Simulation summary

Formula	Space group	Case	Method	Result	expt.
m-silver dimolybdate	-	-	an independent-particle absorption spectrum (r2SCAN, shifted to HSE06's gap)	birefringence at 589 nm 0.045; refractive index at 589 nm 2.48; computed height of the onset of absorption above the band gap 0.03 eV	-
AgNbMoO6	P-1	-	an independent-particle absorption spectrum (r2SCAN, shifted to HSE06's gap)	birefringence at 589 nm 0.372; refractive index at 589 nm 2.41; computed height of the onset of absorption above the band gap 0.27 eV	-
NaGaTe2	I4/mcm	-	an independent-particle absorption spectrum (r2SCAN+rVV10, shifted to HSE06's gap)	birefringence at 589 nm 0.362; refractive index at 589 nm 3.44; computed height of the onset of absorption above the band gap 1.32 eV	-
LiSbO2	C2/c	-	an independent-particle absorption spectrum (r2SCAN+rVV10, shifted to HSE06's gap)	birefringence at 589 nm 0.183; refractive index at 589 nm 2.10; computed height of the onset of absorption above the band gap 0.32 eV	-
BaInAsO	Cmc2_1	gap: own, wavelength: 589, thickness: 500	r2SCAN	birefringence at 589 nm 1.083	-
K5InB6O12	C2	-	an independent-particle absorption spectrum (r2SCAN, shifted to HSE06's gap)	birefringence at 589 nm 0.097; refractive index at 589 nm 1.67; computed height of the onset of absorption above the band gap 0.00 eV	-
CsMoAsO6	Ima2	-	an independent-particle absorption spectrum (r2SCAN, shifted to HSE06's gap)	birefringence at 589 nm 0.116; refractive index at 589 nm 2.29; computed height of the onset of absorption above the band gap 0.03 eV	-
Zn2InSi2As5	C222_1	-	an independent-particle absorption spectrum (r2SCAN+rVV10, shifted to HSE06's gap)	birefringence at 589 nm 0.055; refractive index at 589 nm 3.85; computed height of the onset of absorption above the band gap 0.07 eV	-
SrAs	P6_3/mmc	gap: own, wavelength: 589, thickness: 500	r2SCAN	birefringence at 589 nm 0.464	-
LiMg2TcN4	Pna2_1	-	an independent-particle absorption spectrum (r2SCAN, shifted to HSE06's gap)	birefringence at 589 nm 0.041; refractive index at 589 nm 2.57; computed height of the onset of absorption above the band gap 0.09 eV	-
cubic perovskite AgMgF3	Pm-3m	-	an independent-particle absorption spectrum (r2SCAN, shifted to HSE06's gap)	birefringence at 589 nm 0.000; refractive index at 589 nm 1.58; computed height of the onset of absorption above the band gap 0.95 eV	-
Hg3SnF6	Pa-3	-	an independent-particle absorption spectrum (r2SCAN, shifted to HSE06's gap)	birefringence at 589 nm 0.000	-
Hg2Mo2O7	P-1	-	an independent-particle absorption spectrum (r2SCAN, shifted to HSE06's gap)	birefringence at 589 nm 0.300; refractive index at 589 nm 2.43; computed height of the onset of absorption above the band gap 0.04 eV	-
LiGe2N3	Cmc21	-	an independent-particle absorption spectrum (r2SCAN+rVV10, shifted to HSE06's gap)	birefringence at 589 nm 0.008; refractive index at 589 nm 2.21; computed height of the onset of absorption above the band gap 0.46 eV	-
stannous tungstate (SnWO4)	I4_1/a	-	an independent-particle absorption spectrum (r2SCAN, shifted to HSE06's gap)	birefringence at 589 nm 0.178; refractive index at 589 nm 2.47; computed height of the onset of absorption above the band gap 0.17 eV	-
KCuZrS3	Cmcm	-	an independent-particle absorption spectrum (r2SCAN+rVV10, shifted to HSE06's gap)	birefringence at 589 nm 0.591; refractive index at 589 nm 3.00; computed height of the onset of absorption above the band gap 0.07 eV	-
Na3Hg6Sn4F23	Cm	-	an independent-particle absorption spectrum (r2SCAN, shifted to HSE06's gap)	birefringence at 589 nm 0.571; refractive index at 589 nm 1.83; computed height of the onset of absorption above the band gap 0.18 eV	-
KMgP	P4/nmm	-	an independent-particle absorption spectrum (r2SCAN+rVV10, shifted to HSE06's gap)	birefringence at 589 nm 0.048; refractive index at 589 nm 2.63; computed height of the onset of absorption above the band gap 0.09 eV	-
K2CuAs	Cmcm	-	an independent-particle absorption spectrum (r2SCAN+rVV10, shifted to HSE06's gap)	birefringence at 589 nm 0.716; refractive index at 589 nm 2.92; computed height of the onset of absorption above the band gap 0.40 eV	-
cadmium metaarsenate (CdAs2O6)	P-31m	-	an independent-particle absorption spectrum (r2SCAN, shifted to HSE06's gap)	birefringence at 589 nm 0.053; refractive index at 589 nm 1.93; computed height of the onset of absorption above the band gap 0.49 eV	-
double perovskite Cs2NaScCl6	Fm-3m	-	an independent-particle absorption spectrum (r2SCAN+rVV10, shifted to HSE06's gap)	birefringence at 589 nm 0.000; refractive index at 589 nm 1.74; computed height of the onset of absorption above the band gap 0.12 eV	-
BaTa2S4	Pmm2	-	an independent-particle absorption spectrum (r2SCAN+rVV10, shifted to HSE06's gap)	birefringence at 589 nm 1.519; refractive index at 589 nm 3.87; computed height of the onset of absorption above the band gap 0.34 eV	-
NbSe2Cl2	C2/m	-	an independent-particle absorption spectrum (r2SCAN+rVV10, shifted to HSE06's gap)	birefringence at 589 nm 0.321; refractive index at 589 nm 2.80; computed height of the onset of absorption above the band gap 0.30 eV	-
wolframite-type magnesium molybdate	P2/c	-	an independent-particle absorption spectrum (r2SCAN, shifted to HSE06's gap)	birefringence at 589 nm 0.183; refractive index at 589 nm 2.32; computed height of the onset of absorption above the band gap 0.02 eV	MgMoO4 (C2/m): refractive index 1.84 (powder, at 589 nm, greatest principal value, grain immersion in white light)
LuWSe2Br3	C2	-	an independent-particle absorption spectrum (r2SCAN+rVV10, shifted to HSE06's gap)	birefringence at 589 nm 0.559; refractive index at 589 nm 2.73; computed height of the onset of absorption above the band gap 0.00 eV	-
CuP4S3I	P-1	-	an independent-particle absorption spectrum (r2SCAN+rVV10, shifted to HSE06's gap)	birefringence at 589 nm 0.254; refractive index at 589 nm 2.64; computed height of the onset of absorption above the band gap 0.20 eV	-
K2CuP	Cmcm	gap: own, wavelength: 589, thickness: 500	r2SCAN+rVV10	birefringence at 589 nm 1.424	-
InAlSiS4	I222	-	an independent-particle absorption spectrum (r2SCAN, shifted to HSE06's gap)	birefringence at 589 nm 0.020; refractive index at 589 nm 2.36; computed height of the onset of absorption above the band gap 0.05 eV	-
SrSbO3	P2_1/c	-	an independent-particle absorption spectrum (r2SCAN, shifted to HSE06's gap)	birefringence at 589 nm 0.026; refractive index at 589 nm 2.45; computed height of the onset of absorption above the band gap 0.86 eV	-
indium(I) tetrafluoroborate (InBF4)	Pnma	-	an independent-particle absorption spectrum (r2SCAN, shifted to HSE06's gap)	birefringence at 589 nm 0.010; refractive index at 589 nm 1.64; computed height of the onset of absorption above the band gap 0.15 eV	-
K2BaSnTe4	I-42m	-	an independent-particle absorption spectrum (r2SCAN+rVV10, shifted to HSE06's gap)	birefringence at 589 nm 0.025; refractive index at 589 nm 2.99; computed height of the onset of absorption above the band gap 0.71 eV	-
InGa2Se3	Cmcm	-	an independent-particle absorption spectrum (r2SCAN+rVV10, shifted to HSE06's gap)	birefringence at 589 nm 0.003; refractive index at 589 nm 2.94; computed height of the onset of absorption above the band gap 0.20 eV	-